hexagonal iron monogermanide (P6/mmm, #191), uniaxial strain ε = -1.2% along [1-100]
functional: r2SCAN+rVV10
electronic density of states near the Fermi level (within about 0.2 eV): 0.534 states/eV per atom
spin polarization around the Fermi energy: 0.92 %
largest local spin magnetic moment μ_spin: 2.339 Bohr magnetons
strain energy E_s: 1.476 meV/atom
uniaxial stress (tension positive): -2.733 GPa
experimental value: unstrained FeGe (P6/mmm): ordered moment = 1.7 μB (for Fe, roughly)

Ag4V3 (P6/mmm, #191), lattice parameters set to V3Pd4 values
functional: DFT-PBEsol
electronic density of states near the Fermi level (within about 0.2 eV): 0.821 states/eV per atom

GeHf3Sn2 (P3m1, #156), lattice parameters set to Pb3GeSn2 values
functional: hybrid DFT (HSE06)
remark: doubtful: a control may not isolate what it is meant to, or may not be quite as described
electronic density of states near the Fermi level (within about 0.2 eV): 0.554 states/eV per atom

S5Ta2TeW (P3m1, #156)
functional: r2SCAN+D3(BJ)
electronic density of states near the Fermi level (within about 0.2 eV): 0.690 states/eV per atom

Mo2Nb (Fmmm, #69)
functional: vdW-DF2
electronic density of states near the Fermi level (within about 0.2 eV): 0.584 states/eV per atom
mean carrier speed at the Fermi energy: 7.330 10⁵ m/s

A15 triniobium germanide
functional: HISS+SOC
electronic density of states near the Fermi level (within about 0.2 eV): 1.043 states/eV per atom

AuMoTa2 (Fm-3m, #225)
functional: DFT-PBEsol
electronic density of states near the Fermi level (within about 0.2 eV): 0.701 states/eV per atom
mean carrier speed at the Fermi energy: 4.126 10⁵ m/s

Cu3TaTi4 (P4/mmm, #123)
functional: WC
electronic density of states near the Fermi level (within about 0.2 eV): 1.377 states/eV per atom

AlNi6Zr (P4/mmm, #123)
functional: r2SCAN+SOC
electronic density of states near the Fermi level (within about 0.2 eV): 0.713 states/eV per atom

ZrRhPdCu (Pmmm), on the lattice of ZrRhPdAu
functional: DFT (LDA)
electronic density of states near the Fermi level (within about 0.2 eV): 0.283 states/eV per atom
mean carrier speed at the Fermi energy: 3.181 10⁵ m/s

GePtSi (Imm2, #44)
functional: DFT (LDA)
electronic density of states near the Fermi level (within about 0.2 eV): 0.423 states/eV per atom
mean carrier speed at the Fermi energy: 8.358 10⁵ m/s

CN3NbTi3 (Pmm2, #25), lattice parameters set to Ti3VCN3 values
functional: hybrid DFT (HSE06)
electronic density of states near the Fermi level (within about 0.2 eV): 0.284 states/eV per atom

SrAg2GaGe (I4mm)
functional: hybrid DFT (HSE06)
electronic density of states near the Fermi level (within about 0.2 eV): 0.326 states/eV per atom

BaGa2Mg4Si (P4/mmm, #123)
functional: DFT-PBEsol
electronic density of states near the Fermi level (within about 0.2 eV): 0.337 states/eV per atom

ruthenium oxide (P42/mnm, #136), +3% (110) biaxial strain
functional: hybrid DFT (HSE06)
electronic density of states near the Fermi level (within about 0.2 eV): 0.196 states/eV per atom

nickel monoaluminide (P213, #198)
functional: rSCAN
electronic density of states near the Fermi level (within about 0.2 eV): 0.335 states/eV per atom

RuTa (Cmmm, #65)
functional: r2SCAN+SOC
electronic density of states near the Fermi level (within about 0.2 eV): 0.798 states/eV per atom
mean carrier speed at the Fermi energy: 4.557 10⁵ m/s

GaMgRu (Pmmm, #47)
functional: LDA (VWN)
electronic density of states near the Fermi level (within about 0.2 eV): 0.576 states/eV per atom
mean carrier speed at the Fermi energy: 4.463 10⁵ m/s

Na2Cu2TiTe4 (C2/m)
functional: hybrid DFT (HSE06)
electronic density of states near the Fermi level (within about 0.2 eV): 0.103 states/eV per atom

MnCoGa (I4mm)
functional: HSE12s
electronic density of states near the Fermi level (within about 0.2 eV): 0.353 states/eV per atom
spin polarization around the Fermi energy: -36.72 %
largest local spin magnetic moment μ_spin: 4.346 Bohr magnetons

GeSi3 (R-3)
functional: LAK
electronic density of states near the Fermi level (within about 0.2 eV): 0.033 states/eV per atom

Ag3La2Si (Pmm2, #25)
functional: DFT-PBEsol
electronic density of states near the Fermi level (within about 0.2 eV): 0.674 states/eV per atom
VRH shear modulus G: 26.13 GPa
Hill-averaged Young's modulus: 69.66 GPa
Drude ħω_p (rms average over x, y and z): 3.135 eV
ρ × λ (directional average): 19.53 10⁻¹⁶ Ω m²
Poisson's ratio ν_H in the Hill approximation: 0.333

Hf3Si2 (P4/mbm, #127), -1% (001) biaxial strain
functional: DFT-PBEsol
electronic density of states near the Fermi level (within about 0.2 eV): 0.703 states/eV per atom
strain energy E_s: 2.607 meV/atom
direction-averaged in-plane stress σ_ip (positive for tension): -2.598 GPa

AlCrMn (P4/nmm, #129)
functional: rMS-RPBEl
electronic density of states near the Fermi level (within about 0.2 eV): 0.805 states/eV per atom

AlZn3 (R-3m, #166), -3% (0001) biaxial strain
functional: hybrid DFT (HSE06)
remark: doubtful: it relaxed to a cell whose proportions differ from the given one's by over 8%
electronic density of states near the Fermi level (within about 0.2 eV): 0.248 states/eV per atom
mean carrier speed at the Fermi energy: 14.92 10⁵ m/s
strain energy E_s: 5.608 meV/atom
direction-averaged in-plane stress σ_ip (positive for tension): -2.552 GPa

MoN4W3 (P3m1, #156)
functional: hybrid DFT (HSE06)
electronic density of states near the Fermi level (within about 0.2 eV): 0.509 states/eV per atom

LaNi2ScSn2 (P-3m1, #164), under an applied pressure of 1 GPa
functional: DFT (LDA)
electronic density of states near the Fermi level (within about 0.2 eV): 0.512 states/eV per atom

Al4W (I4/m, #87)
functional: DFT-PBEsol
electronic density of states near the Fermi level (within about 0.2 eV): 0.510 states/eV per atom
Drude ħω_p (rms average over x, y and z): 3.381 eV
Drude plasma frequency for light polarized in the basal plane: 3.347 eV
c-axis unscreened plasma energy: 3.449 eV
ρ × λ (directional average): 16.50 10⁻¹⁶ Ω m²
(ρλ)_ab: 16.37 10⁻¹⁶ Ω m²

Al3Sc3Si2Zn (P-62m, #189)
functional: PBEsol+SOC
electronic density of states near the Fermi level (within about 0.2 eV): 0.537 states/eV per atom

AgLaSi (I41md, #109), +2.4% (001) biaxial strain
functional: hybrid DFT (HSE06)
electronic density of states near the Fermi level (within about 0.2 eV): 0.566 states/eV per atom
strain energy E_s: 11.41 meV/atom
direction-averaged in-plane stress σ_ip (positive for tension): 2.786 GPa

As2EuMg2 (P-3m1, #164), -1% (0001) biaxial strain
functional: DFT-PBEsol
electronic density of states near the Fermi level (within about 0.2 eV): 1.068 states/eV per atom
spin polarization around the Fermi energy: 98.64 %
largest local spin magnetic moment μ_spin: 6.813 Bohr magnetons
strain energy E_s: 1.800 meV/atom
direction-averaged in-plane stress σ_ip (positive for tension): -1.242 GPa

GaMg2 (P-62m, #189)
functional: optB88-vdW
electronic density of states near the Fermi level (within about 0.2 eV): 0.310 states/eV per atom